First-principles data

We ran r2SCAN on the (2 1 1) Cu24Al7Sb surface (#44) and found that its surface energy per unit area is 1.5 J m-2.
We ran r2SCAN on In2GaN3 (#36) and found that its r2SCAN electronic dielectric constant is 7.30.
When CaHfTa2O8 (#3) is calculated with PBE0, the calculated band gap is 6.6 eV.
When Pr2CuO4 (Cmce) is calculated with r2SCAN, the theoretical density is 7.30 g cm⁻³ and the E_hull (compound itself excluded from the hull) is 28 meV/atom.
When the (102) surface of tetragonal PbTiO3 (P4mm) is calculated with r2SCAN, the surface energy per unit area is 0.8 J m-2.
When Hf3BN2 (Immm) is calculated with r2SCAN, the formation enthalpy is -1.6 eV per atom.
We ran HSE06 on SrGa2Te4 (#66) and found that its calculated band gap is 1.1 eV. In experiments on SrGa2Te4 (I4/mcm), the band gap is 0.93 eV (powder, 295 K, diffuse reflectance).
When a neutral Cu vacancy defect (Va(Cu)) in K2CuVSe4 (#70) (Cu-rich limit) is calculated with r2SCAN, the formation energy E_f is 1.3 eV.